Computed values

MACE-MPA-0+D3(BJ) (machine-learned potential) predicts that the (010) surface of HfTiO4 (P21/m) (5.8 Å film) (remark: doubtful) has a surface formation energy of 0.51 J/m^2.

DFT (PBEsol) predicts that the (110) surface of rock-salt PbSe (slab thickness = 10.9 Å) (remark: doubtful: it includes the strain energy of another functional's geometry) has a surface formation energy of 0.51 J/m^2.

hybrid DFT (HSE06) predicts that the (112̄0) surface of TiSiC₂ (No. 186) (slab thickness = 8.0 Å) has a conduction band minimum below the vacuum level of 3.10 eV.

DFT (LDA) predicts that LaNdB₈C₄ (No. 139) (remark: not the ground state) has a ΔHf of -0.01 eV atom⁻¹.

BLYP+D3(BJ) gives the (010) surface of Ga₂AlAs₃ (No. 44) (slab thickness = 12.2 Å) a conduction band minimum below the vacuum level of 3.63 eV.

In the lab, Sr2MgB2O6 (C2/m) shows an optical gap of 7.21 eV (single crystal, UV cut-off edge in transmission). PBE0@PBE gives Sr2MgB2O6 (C2/m) a computed direct gap Eg,dir of 7.420 eV.

DFT (r2SCAN) gives Ti₂NbC₃ (No. 71) a density of states within about 0.4 eV of the Fermi energy of 0.251 states/eV per atom.

In the lab, undoped SiC (β (cubic, diamond-type), F-43m) shows a band gap of 2.2 eV. LAK gives an In_Si center in zinc-blende SiC (sublattice concentration 1/16) a computed max. energy gap near EF of 2.044 eV and a computed occupied-unoccupied gap of 0.000 eV.

DFT (r2SCAN) predicts that Zr substituting for Hf in Hf2SiAs3 (P-4m2) (25% Zr) has a density of states within about 0.4 eV of the Fermi energy of 0.283 states/eV per atom.

DFT (PBE) predicts that Ba₂Sr₃Ta₂Nb₂O₁₅ (No. 156) has an electron band mass of 0.78 m_e.

PBE+D3(BJ) predicts that a neutral Se vacancy in Ga2TeSe (P-6m2) (32-atom cell, from the pure elements) (remark: doubtful) has an energy of formation of 3.11 eV.

In the lab, BaSnO3 (Pm-3m) shows a longitudinal speed of sound of 6150 m/s (cubic perovskite), a transverse speed of sound of 3.82 km/s (polycrystal, 95% dense, 295 K, ultrasonic pulse-echo) and a Debye temperature of 522 K (ceramic, from elastic constants, 95% dense, ultrasonic pulse-echo). optB86b-vdW gives cubic BaSnO3 (Pm-3m) an isotropic aggregate VP of 6.212 km s⁻¹, a polycrystalline transverse sound velocity of 3.675 km s⁻¹ and a Debye temperature from elastic constants of 499.9 K.